Simulation summary

As measured, GaS (P63/mmc) has a volume of 21.57 Å³/atom (diffraction). At the PBE+D3(BJ) level, GaS (gallium monosulfide) (#166) shows a volume per atom of 21.8 Å3/atom.
According to rigid-ion Morse (force field), BaSrTi2O6 (BST 50/50) (#123) has a volume per atom of 12.4 Å3/atom.
According to PET-MAD-S 1.6 (machine-learned potential), BrCl2Li3 (#71) has a volume per atom of 18.0 Å3/atom.
Measurements on Ga3Ti (I4/mmm) find a volume of 15.67 Å³/atom (diffraction). At the SevenNet-l3i5 (machine-learned potential) level, D022-Ga3Ti (#139) shows a volume per atom of 15.9 Å3/atom.
In the lab, CsNiCl3 (P63/mmc) shows a volume of 25.93 Å³/atom (100 K, diffraction). At the MACE-MPA-0 (machine-learned potential) level, CsNiCl3 (caesium nickel chloride) (#194) shows a volume per atom of 28.3 Å3/atom.
At the SevenNet-0 (machine-learned potential) level, ZrTiO4 (zirconium titanate) (#31) shows a volume per atom of 19.6 Å3/atom.
According to SevenNet-0 (machine-learned potential), O8TiZr3 (#121) has a volume per atom of 11.4 Å3/atom.
According to MACE-MPA-0+D3(BJ) (machine-learned potential), O4SiSn (#7) has a volume per atom of 15.6 Å3/atom.
In the lab, WO3 (P4/nmm) shows a volume of 13.83 Å³/atom (diffraction). According to DFT-PBE, α-tungstic oxide (#129) has a volume per atom of 14.3 Å3/atom.
At the DFT-PBEsol level, CoNi3 (#194) shows a volume per atom of 10.4 Å3/atom.
According to DFT-r2SCAN, BaCuO2 (barium cuprate) (#63) has a volume per atom of 16.5 Å3/atom.
According to PET-OMAD-S+D3(BJ) (machine-learned potential), Bi4SeS5 (Pm) has a volume per atom of 24.5 Å3/atom.
According to DFT-r2SCAN, HfZrCSi (Pmc21) has a volume per atom of 14.4 Å3/atom.
According to DFT-PBE, CGeSi2 (#156) has a volume per atom of 15.6 Å3/atom.
According to DFT-r2SCAN, Al2CuNi (#123) has a volume per atom of 12.3 Å3/atom.
According to PET-OMat-S (machine-learned potential), Al5AsGaP5 (#8) has a volume per atom of 16.9 Å3/atom.